Computed values

Q: What does DFT (PBE) give for hexagonal LaBr3 [P63/m]?
A: The compression modulus is 26 GPa.

Q: What does PBEsol on HSE06 bands with spin–orbit coupling give for GaBP₂ [P3m1, trigonal]?
A: The hole mobility perpendicular to the c axis at 300 K is 757.0 cm² V⁻¹ s⁻¹, the hole mobility parallel to c at T = 300 K is 388.7 cm² V⁻¹ s⁻¹, the average hole mobility in the strained plane at 300 K is 757.0 cm² V⁻¹ s⁻¹ and the p-type carrier mobility at 300 K, perpendicular to the plane of applied strain is 388.7 cm² V⁻¹ s⁻¹.

Q: What does DFT (PBEsol) give for Mg₃ZnO₄ [Pm-3m, cubic] (-2% biaxial strain in the (001) plane)?
A: The density is 4.550 g cm⁻³, the average nearest-neighbor distance ⟨dNN⟩ is 2.072 Å, the minimum first-shell distance around O is 2.072 Å, the distance from oxygen to the furthest atom in its first coordination sphere is 2.149 Å and the lattice strain perpendicular to the (001) planes is 1.599 %.

As measured, ZnO (P63mc) at ambient pressure has an electron mass of 0.3 m_e.
Task: estimate the DFT (PBE) result for ZnO (zinc monoxide) (at 4 GPa).
Answer: electron effective mass m* 0.14 m0

Q: What does hybrid DFT (HSE06) give for Ga₃AlP₄ [R3m, rhombohedral] (on the lattice of Ga3AlAs4)?
A: The computed direct gap Eg,dir is 1.973 eV.

Task: estimate the DFT (PBE) result for NbMoAlC [P-6m2, hexagonal].
Answer: cell volume per atom 14.1 A^3/atom

When unstrained CoAl (Pm-3m) is measured, the band gap is 0 eV (metallic, no gap).
Q: What does BLYP give for β-cobalt monoaluminide (+1.5% biaxial strain in the (111) plane)?
A: The computed band-gap energy is 0.00 eV.

Experimentally, unstrained BaF2 (Fm-3m) has a volume of 19.86 Å³/atom (diffraction).
Task: estimate the WC result for cubic barium difluoride (-3% biaxial strain in the (111) plane).
Answer: cell volume per atom 19.0 A^3/atom

Task: estimate the DFT (PBE) result for L12 PtCu₃.
Answer: cell volume per atom 13.0 A^3/atom

Experiment gives unstrained K2PdBr4 (P4/mmm) an optical gap of 1.82 eV (single crystal, 8 K, optical absorption).
Q: What does PBEsol0 give for K₂PdBr₄ (dipotassium tetrabromopalladate) [P4/mmm, tetragonal] (+1% uniaxial strain along [001])?
A: The computed band-gap energy is 3.17 eV.

Task: estimate the optB88-vdW result for NaInSe₂ [R-3m, rhombohedral].
Answer: computed direct gap Eg,dir 1.005 eV

Task: estimate the MACE-MPA-0 (machine-learned potential) result for HfSiSe₄ [I4₁/amd, tetragonal].
Answer: cell volume per atom 25.8 A^3/atom

When unstrained Li2O (antifluorite, Fm-3m) is measured, the highest zone-centre phonon is 520 cm⁻¹ (powder, Raman spectroscopy).
Q: What does DFT (PBEsol) give for antifluorite dilithium oxide (+1.5% shear strain between [001] and [110]) (remark: without LO-TO splitting)?
A: The top zone-centre optical mode is 538 cm-1.

Measurements on AlP (F-43m) find a zone-centre TO phonon of 54.6 meV (300 K).
Task: estimate the DFT (PBEsol) result for zinc blende aluminum monophosphide (remark: without LO-TO splitting).
Answer: top zone-centre optical mode 434 cm-1

Measurements on K2Se (Fm-3m) find a volume of 37.69 Å³/atom (diffraction).
Task: estimate the PET-OMAD-S (machine-learned potential) result for antifluorite dipotassium selenide.
Answer: cell volume per atom 36.8 A^3/atom

Q: What does PET-OMAD-S (machine-learned potential) give for Ca₂Pb (dicalcium plumbide) [Fm-3m, cubic]?
A: The cell volume per atom is 35.5 A^3/atom.

In the lab, MgPd (Pm-3m) shows a volume of 15.19 Å³/atom (diffraction).
Q: What does DFT (r2SCAN) give for B2 MgPd?
A: The cell volume per atom is 15.7 A^3/atom.

Task: estimate the PW91 result for ZrWC₂ [P-6m2, hexagonal].
Answer: cell volume per atom 11.5 A^3/atom

Task: estimate the DFT (PBEsol) result for PbAs2O6 [P-31m].
Answer: electron effective mass m* 0.35 m0

Task: estimate the DFT (r2SCAN) result for Nb₂CN [P-6m2, hexagonal].
Answer: density of states within about 0.2 eV of the Fermi energy 0.401 states/eV per atom

Q: What does GW (G0W0 from PBEsol) give for LT-TiPtGe (at 6 GPa)?
A: The computed band-gap energy is 1.31 eV.

Q: What does DFT-LDA give for TaW [P4/mmm, tetragonal] (3 + 3 superlattice)?
A: The density of states within about 0.4 eV of the Fermi energy is 0.625 states/eV per atom.

Experiment gives TiSi2 (Fddd) at ambient pressure a bulk modulus of 148.9 GPa (single crystal, Hill average of Nakamura's measured elastic constants).
Task: estimate the PET-OMAD-S (machine-learned potential) result for C54 titanium disilicide (at 4 GPa).
Answer: compression modulus 156 GPa

When unstrained PdCu (Pm-3m) is measured, the volume is 13.34 Å³/atom (diffraction).
Task: estimate the MEAM (force field) result for B2 PdCu (-1.5% biaxial strain in the (110) plane).
Answer: cell volume per atom 12.5 A^3/atom